First-principles data

1. trigonal Ga<sub>4</sub>TeSe<sub>3</sub> [P3m1], antimony substitutional on tellurium (Sb<sub>Te</sub>), 1 out of 4: MACE-MPA-0+D3(BJ) (machine-learned potential) ΔE<sub>sub</sub> 1.0 eV
2. cubic Pb<sub>4</sub>Se<sub>3</sub>S [Pm-3m]: LDA ΔE<sub>mix</sub> vs. Fm-3m PbS and Fm-3m PbSe 9.366 meV per atom
3. tetragonal Ga<sub>2</sub>AlPAs<sub>2</sub> [I-4m2], (100) surface, 5.9 Å thick layer: PET-OMat-S (machine-learned potential) surface energy 0.7 J/m2
4. Ga3Al2P5 [R3m], (11-20) surface, 5.8 Å film: PBEsol CBM depth below vacuum 5.2 eV
5. A15 Nb<sub>3</sub>Sn [Pm-3n], aluminum substitutional on tin (Al<sub>Sn</sub>), 1 out of 8: PBEsol DOS within ~0.4 eV of E<sub>F</sub> 1.167 states/eV per atom
6. hexagonal PbHCl [P6<sub>3</sub>/mmc], (11-20) surface, 7.8 Å thick layer: r2SCAN E<sub>vac</sub> − E<sub>VBM</sub> 4.6 eV
7. MoS<sub>2</sub>, neutral sulfur-on-molybdenum antisite (S<sub>Mo</sub>) in a sheet, supercell of 36 atoms at an in-plane biaxial strain of +1.5%: LDA z<sub>max</sub> − z<sub>min</sub> of the atomic positions 3.092 Å, mean radial displacement of the defect's first coordination shell (positive outward) 0.064 Å, largest displacement magnitude among host-lattice atoms 0.106 Å
8. orthorhombic Mo<sub>5</sub>B<sub>6</sub> [Cmmm], vanadium substitutional on molybdenum (site 1 of 3), doped with 20% vanadium: r2SCAN a-axis length 3.059 Å, b lattice parameter 22.12 Å, c 3.128 Å, average distance from the dopant site to its 7 nearest neighbors 2.293 Å, relative change in volume per atom -2.327 %
9. tetragonal GeO<sub>2</sub>: PBEsol E<sub>form</sub> -1.8 eV atom⁻¹ [experiment: formation enthalpy -580.1 kJ/mol, or -2.004 eV/atom (298.15 K)]
10. monoclinic BaHfGe<sub>2</sub>Cl [Cc]: PET-OMat-S (machine-learned potential) compression modulus 33 GPa
11. monoclinic Hf<sub>3</sub>ZrSSe<sub>7</sub> [Cm]: PBE+D3(BJ) E<sub>form</sub> -1.4 eV atom⁻¹
12. trigonal Pb<sub>2</sub>SnSe<sub>3</sub> [P-3m1], (11-20) surface, 4.3 Å thick layer: HSE06 calculated lowest direct bandgap 1.952 eV [experiment: Pb2SnSe3 (alloy, Fm-3m): band gap 0.1 eV (film, doped, 2 K, infrared Landau-level magneto-spectroscopy)]
13. monoclinic Ti<sub>3</sub>Sn<sub>2</sub>Sb<sub>2</sub> [C2/m], (001) surface, 16.1 Å thick layer: SevenNet-l3i5 (machine-learned potential) surface energy 1.0 J/m2
14. orthorhombic Bi<sub>2</sub>Se<sub>3</sub> [Pnma], (010) surface, 4.1 Å thick layer: PBEsol CBM depth below vacuum 4.5 eV
15. trigonal In<sub>3</sub>AsSb<sub>2</sub> [P3m1], neutral missing antimony atom (v<sub>Sb</sub>) (site 1 of 2), pure-element reservoirs, 24-atom supercell: PBE (remark: doubtful: it includes the strain energy of another functional's geometry) formation energy 1.7 eV
16. trigonal In<sub>2</sub>GaP<sub>3</sub> [P3m1], (11-20) surface, 4.1 Å thick layer: PBEsol E<sub>vac</sub> − E<sub>VBM</sub> 5.5 eV
17. Nb4CoSi [P4/mcc], (101) surface, 3.9 Å film: r2SCAN work function φ 4.2 eV
18. cubic TlCl [Fm-3m], (001) surface, 6.5 Å thick layer: PBE0@PBE calculated E<sub>g</sub> 5.0 eV [experiment: bulk TlCl (CsCl structure, Pm-3m): band gap 3.25 eV (4.2 K, indirect, X6+ to R6-)]
19. rhombohedral CsKBr<sub>2</sub> [R-3m], (11-20) surface, 9.9 Å thick layer: PBE CBM depth below vacuum 1.7 eV
20. cubic AgAu<sub>3</sub>Cd<sub>4</sub>Sb<sub>4</sub> [P-43m]: PET-OMAD-S (machine-learned potential) E<sub>form</sub> -0.1 eV atom⁻¹
21. MoAlB MAB phase [Cmcm], (001) surface, 6.2 Å film: r2SCAN+rVV10 calculated E<sub>g</sub> 0.0 eV [experiment: bulk MoAlB (Cmcm): band gap 0 eV (a metal, no gap)]
22. orthorhombic SnGeSe<sub>2</sub> [Pmc2<sub>1</sub>], atomically thin sheet, layer count 1: PBE (remark: doubtful) CBM depth below vacuum 3.3 eV
23. Zr2SnPtS8 [C2/m]: r2SCAN+D3(BJ) density ρ 4.763 g cm⁻³, average distance from each atom to its closest neighbor 2.469 Å, a-axis length 11.63 Å, b lattice parameter 7.248 Å, c 8.390 Å, cell angle beta (conventional cell) 132.1 deg
24. rhombohedral CuCrSe<sub>2</sub> [R3m], (11-20) surface, 7.4 Å thick layer: vdW-DF2 work function φ 5.1 eV